{"formula": "orthorhombic YZr₃N₄", "sg": "No. 65", "xc": "DFT (PBEsol)", "room-temperature resistivity [μΩ cm]": 14.4}
{"formula": "Sr2SeTe", "sg": "R-3m", "case": "on the lattice of Ca2SeTe", "xc": "HSE06 hybrid DFT", "theoretical minimum direct energy gap [eV]": 2.885}
{"formula": "TaHfRu6", "sg": "P4/mmm", "xc": "HSE06 hybrid DFT", "theoretical band-gap energy [eV]": 0.00}
{"formula": "hexagonal triiodoborane", "sg": "No. 176", "case": "P = 6 GPa", "xc": "r²SCAN+D4", "volume [A^3/atom]": 28.8, "experiment": "BI3 (P63/m) at ambient pressure: volume = 38.48 Å³/atom (diffraction)"}
{"formula": "alpha-elemental boron", "case": "+2.4% (0001) biaxial strain", "xc": "r2SCAN meta-GGA", "volume [A^3/atom]": 7.6, "experiment": "unstrained B (R-3m): volume = 7.32 Å³/atom (diffraction)"}
{"formula": "cubic TaIrSi", "sg": "No. 216", "case": "-1.5% uniaxial strain parallel to [111]", "xc": "PET-MAD-S 1.6 (machine-learned potential)", "volume [A^3/atom]": 17.3, "experiment": "unstrained TaIrSi (Pnma): volume = 14.64 Å³/atom (diffraction)"}
{"formula": "tetragonal Al₄AsSb₃", "sg": "No. 121", "xc": "PBEsol+D3(BJ)", "theoretical band-gap energy [eV]": 0.98}
{"formula": "tetragonal CeFeGe₃", "sg": "No. 107", "case": "-1% uniaxial strain parallel to [001]", "xc": "DFT-LDA", "volume [A^3/atom]": 17.2}
{"formula": "tetragonal Rb₂AgF₅", "sg": "No. 123", "xc": "r2SCAN meta-GGA", "volume [A^3/atom]": 19.6}
{"formula": "rhombohedral Cu₂MoBr₆", "sg": "No. 148", "case": "(0001) plane strained biaxially by +2.4%, remaining dimensions unchanged", "xc": "r2SCAN meta-GGA", "density of electronic states g(E) within roughly 0.2 eV on either side of the Fermi level [states/eV per atom]": 0.619, "spin polarisation of the electronic states near the Fermi level [%]": 98.94, "largest local magnetic moment (spin contribution) [μB]": 2.013}
{"formula": "CsInS2", "sg": "I-4m2", "xc": "DFT (PBEsol)", "volume [A^3/atom]": 28.5}
{"formula": "tetragonal CaZnPtGe₂", "sg": "No. 119", "xc": "DFT (PBEsol)", "volume [A^3/atom]": 18.3}
{"formula": "InSiTe3", "sg": "P-31m", "case": "+0.8% biaxial strain in the (0001) plane", "xc": "MACE-MPA-0+D3(BJ) (machine-learned potential)", "total energy per atom referenced to zero strain [meV/atom]": 1.127, "mean in-plane stress σ_∥ (positive = tensile) [GPa]": 0.724}
{"formula": "hexagonal Ti₆InGa", "sg": "No. 187", "xc": "r2SCAN meta-GGA", "density of electronic states g(E) within roughly 0.2 eV on either side of the Fermi level [states/eV per atom]": 0.827}
{"formula": "tetragonal In₂Ga₃P₅", "sg": "No. 119", "xc": "DFT (PBEsol)", "theoretical minimum direct energy gap [eV]": 1.036, "experiment": "Ga0.6In0.4P (alloy, F-43m): band gap = 1.85 eV (approximate; 30-35 nm film made by In ion implantation of GaP(111) and annealing)"}
{"formula": "monoclinic RbNaI₂O₆", "sg": "No. 6", "xc": "HSE12s", "theoretical minimum direct energy gap [eV]": 4.247, "directionally averaged hole effective mass (harmonic mean) [m_0]": 0.611}
{"formula": "tetragonal In₂GeTe", "sg": "No. 122", "case": "+0.8% (001) biaxial strain", "xc": "DFT (PBEsol)", "lowest q = 0 optical phonon frequency ν_opt (minus sign if imaginary) [cm^-1]": 37.83}
{"formula": "Zr2CO", "sg": "P4/mmm", "xc": "rev-vdW-DF2", "remark": "without LO-TO splitting", "maximum zone-center phonon frequency (no LO-TO splitting) [cm^-1]": 522}
{"formula": "orthorhombic La₂Co₂NiPtAs₄", "sg": "No. 21", "xc": "optB88-vdW", "net magnetic moment μ [Bohr magnetons per atom]": 0.21}
{"formula": "ScHf2B6", "sg": "P6/mmm", "xc": "PET-OMat-S (machine-learned potential)", "Voigt–Reuss–Hill shear modulus [GPa]": 233.4, "E_Hill [GPa]": 517.6, "single-crystal elastic constant C11 [GPa]": 562.0, "single-crystal elastic constant C12 [GPa]": 36.88, "single-crystal elastic constant C13 [GPa]": 92.91, "single-crystal elastic constant C33 [GPa]": 422.5}
{"formula": "rhombohedral Sr₂PtZn", "sg": "No. 160", "xc": "PET-OMat-S (machine-learned potential)", "single-crystal elastic constant C44 [GPa]": 11.73, "Hill-averaged Poisson ratio": 0.304, "speed of sound (longitudinal, polycrystalline) [km/s]": 3.231, "v_t (polycrystal) [km/s]": 1.714, "θ_D from elastic constants [K]": 175.4}
{"formula": "hcp elemental ruthenium", "sg": "No. 194", "case": "uniaxial ε_[11̄00] = +2%, ε_⊥ = 0", "xc": "GFN1-xTB (tight binding)", "total energy per atom referenced to zero strain [meV/atom]": 7.364, "uniaxial tensile stress (negative in compression) [GPa]": 7.244}
{"formula": "monoclinic SnGe₂SiO₈", "sg": "No. 10", "xc": "vdW-DF3-opt2", "volume [A^3/atom]": 9.8}
{"formula": "monoclinic VCdI₄", "sg": "No. 12", "xc": "DFT-LDA", "net magnetic moment μ [Bohr magnetons per atom]": 0.50}